NdFeNi4 [P-6m2] (-2.4% uniaxial strain along [0001]) was studied in PBEsol, where its average transverse strain equals 1.047 %.
Within MACE-MPA-0 (machine-learned potential), tetragonal FeMnB$_2$ [I-4m2, no. 119] is found to have a lowest zone-center optical phonon frequency (negative if imaginary) of 187.6 cm^-1.
triphylite (lithium iron phosphate) (biaxially strained by -3% in the (001) plane, cell otherwise fixed) was studied in PBEsol (remark: not the ground state), where its mean NN distance equals 1.677 Å, its shortest P–X distance (X in the first shell) equals 1.526 Å and its d$_{max}$ from P to its first coordination shell equals 1.563 Å.
Within r2SCAN, rhombohedral ordered Ga$_{0.6}$Al$_{0.4}$P [R3m, no. 160] is found to have a cell volume per atom of 20.3 A^3/atom.
rhombohedral As$_2$Te$_2$Se [R3m, no. 160] was studied in PBE+D4 (remark: doubtful: the gap is so narrow that the bands may be inverted), where its average electron effective mass equals 0.06 m₀.
cubic V$_4$AlSe$_8$ [F-43m, no. 216] was studied in r2SCAN, where its DOS near E$_F$ (about ±0.4 eV) equals 0.321 states/eV per atom and its largest atomic spin magnetic moment equals 1.495 μB.
orthorhombic GaAlNSb [Pmm2, no. 25] was studied in PET-OMAD-S (machine-learned potential), where its formation enthalpy equals -0.18 eV atom⁻¹.
B2 MgAg (under 8 GPa) was studied in PBE+D3(BJ), where its DOS near E$_F$ (about ±0.2 eV) equals 0.261 states/eV per atom, its average band velocity magnitude at E$_F$ equals 12.98 10⁵ m/s, its direction-averaged Drude plasma frequency equals 8.809 eV and its ⟨ρλ⟩ (orientational average) equals 8.702 10⁻¹⁶ Ω m².
cubic AlB$_3$As$_4$ [P-43m, no. 215] was studied in PBEsol (remark: without LO-TO splitting), where its highest-frequency Γ mode without LO–TO splitting equals 635 cm^-1.
A 2D sheet of AlPN$_2$ (-0.8% equibiaxial in-plane strain) was studied in PET-OMat-S+D3(BJ) (machine-learned potential), where its E$_{strained}$ − E$_{unstrained}$ equals 2.367 meV/atom and its avg. in-plane σ$_{2D}$ (tension > 0) equals -2.569 N/m.
trigonal Li$_2$ThN$_2$ [P-3, no. 147] (under 6 GPa) was studied in mBJ, where its m$_h$* (harmonic average over directions) equals 0.999 m₀.
titanium dioxide(B) (under 4 GPa) was studied in PET-OMat-S (machine-learned potential) (remark: without LO-TO splitting), where its highest-frequency Γ mode without LO–TO splitting equals 845 cm^-1. Experiment gives TiO2 (C2/m) a highest zone-centre phonon of 857 cm⁻¹ (nanostructure, Raman spectroscopy).
Within PBE, Co2SiO4 [Fd-3m] (no spin) is found to have a cell volume per atom of 9.2 A^3/atom. Measurements on Co2SiO4 (Pnma) find a volume of 10.56 Å³/atom (300 K, diffraction).
Within PET-OMAD-S (machine-learned potential), Au3Bi3In2Sn [P3m1] (+3% biaxial strain in the (0001) plane, other dimensions held) is found to have an E$_{strained}$ − E$_{unstrained}$ of 18.42 meV/atom and an average in-plane stress (σ$_{xx}$ + σ$_{yy}$)/2 (tensile > 0) of 3.508 GPa.
Within PBEsol, trigonal TiSiC$_2$ [P3m1, no. 156] is found to have a low-frequency dielectric constant of 19.6.
ScYAlInO6 [R3] was studied in PBE, where its D$_{calc}$ equals 4.685 g/cm^3, its mean NN distance equals 2.027 Å, its a equals 5.436 Å, its unit-cell edge length c equals 15.44 Å and its average Y-site bond length (6 nearest neighbors) equals 2.264 Å.